Calculated properties

formula & symmetry & theory & remark & formation energy [eV per atom] & measured \\
\hline
HfB2O5 & P21/c & optB86b-vdW & - & -2.98 & - \\
n = 2 Ruddlesden–Popper Ti$_{2}$Sr$_{3}$O$_{7}$ & - & rVV10 & - & -3.33 & - \\
ZrGeTe4 & Cmc21 & revPBE+D3 & - & -0.53 & - \\
δ-Y$_{2}$S$_{3}$ & - & BEEF-vdW & - & -2.15 & formation enthalpy -1180 kJ/mol (298 K) \\
ZnSe & - & DFT (r2SCAN) & - & -0.85 & formation enthalpy -159.1 kJ/mol (298 K) \\
MgCr2O4 & Fd-3m & optB88-vdW & - & -2.50 & formation enthalpy -1778 kJ/mol (298 K) \\
double perovskite WCa$_{3}$O$_{6}$ & - & BEEF-vdW, with its ensemble's spread & - & -2.87 & formation enthalpy -2933 kJ/mol (298 K) \\
monoclinic ZnNa$_{2}$Ge$_{2}$S$_{6}$ & Cc, No. 9 & DFT-PBE & it relaxed far from the starting structure & -0.72 & - \\
α-Mo$_{3}$Bi$_{2}$O$_{12}$ & - & hybrid DFT (HSE06) & - & -1.72 & - \\
fluorite CdF2 & Fm-3m & DFT-PBEsol & - & -2.17 & formation enthalpy -700 kJ/mol (298 K, thermochemical tables) \\
tetragonal GaAgTe$_{2}$ & I$\bar{4}$2d, No. 122 & r²SCAN+D4 & - & -0.32 & formation enthalpy -140.2 kJ/mol \\
SrBi2O6 & P-31m & rVV10 & - & -1.50 & - \\